compound; space group; system; method; remark; mean atomic volume [A^3/atom]; measured
Na2MgCd; P63/mmc, No. 194; -; MACE-MPA-0 (machine-learned potential); -; 28.9; -
InGa2As3; Imm2, No. 44; +1% biaxial strain in the (010) plane; r2SCAN; -; 24.9; -
Sb2Ti2V2O11; C2/m; -; PBE+U; -; 12.3; -
Sr2Ag2AsSb; P-6m2, No. 187; -; PBE; -; 27.4; -
tetrataenite (NiFe); -; -0.5% uniaxial strain along [100]; MACE-MPA-0 (machine-learned potential); -; 11.4; unstrained NiFe (P4/mmm): volume = 11.49 Å³/atom (diffraction)
Pb3S2Te; Cmmm; -; LDA; -; 27.7; -
Mg2OsH6; Fm-3m, No. 225; +2% biaxial strain in the (111) plane; optB88-vdW; -; 8.5; -
stannous iodide; C2/m, No. 12; -; rVV10; -; 41.3; -
Ni; Im-3m; -; r²SCAN+rVV10; -; 10.5; Ni (Fm-3m): volume = 10.94 Å³/atom (293 K, diffraction)
Pb2ZrTiO6; P4mm; -1% biaxial strain in the (001) plane; PBE; -; 14.5; -
stishovite (silicon(IV) oxide); P42/mnm, No. 136; -; revTPSS; -; 7.9; volume = 7.77 Å³/atom (diffraction)
In8P7As; R3; -; GFN1-xTB (tight binding); -; 23.8; -
SiGe; P63/mmc; -; PBEsol; -; 17.6; -
MgZn2O3; Cm, No. 8; -; PBE; -; 12.3; -
Ti2TaVSi4; Pmmm, No. 47; -0.75% uniaxial strain along [010]; PBEsol; -; 14.0; -
AgCd2CCl; Pmm2; P4mm order; r2SCAN; -; 18.5; -
Ga3PAs2; P3m1, No. 156; -; LDA; -; 21.3; -
BaSrMn2O6; P-6m2, No. 187; -1.2% uniaxial strain along [1-100]; PBE; not the ground state; 13.4; -
titanium(IV) oxide(B); C2/m, No. 12; -1.2% biaxial strain in the (010) plane; PBEsol; -; 11.7; unstrained TiO2 (P42/mnm): volume = 10.38 Å³/atom (diffraction)
MgHgSe2; P63mc, No. 186; -; PBE; -; 28.8; -
PbHg4S5; Imm2, No. 44; -; PBE; -; 28.6; -
ZnSc2Se4; I-42m; -; PBE; -; 29.1; -
AlGaAs2; Pm, No. 6; -; SevenNet-l3i5 (machine-learned potential); -; 23.7; -
Li2ScTa; Pmm2; +1.5% uniaxial strain along [100]; vdW-DF2; -; 19.8; -
CaSnF6; R-3, No. 148; -; PBE; doubtful; 18.6; -
YSc2InN4; I-4m2, No. 119; -; PBEsol; -; 12.3; -
cuprite red copper oxide; -; -1.5% biaxial strain in the (001) plane; BLYP; -; 13.8; unstrained Cu2O (Pn-3m): volume = 12.97 Å³/atom (diffraction)
Co2PtNiSi4; Pm, No. 6; at 1.5 GPa; PET-OMat-S (machine-learned potential); -; 12.7; -
Ti3AlN; Pm-3m, No. 221; +1% uniaxial strain along [110]; LDA; -; 13.4; -
CdZnTe2; I4/mcm, No. 140; -; PBEsol; -; 24.7; -
zinc-blende titanium(IV) carbide; F-43m, No. 216; -; LDA; -; 12.6; TiC (Fm-3m): volume = 10.13 Å³/atom (diffraction)
ZrSeTe; P-6m2; -; LDA; -; 26.4; -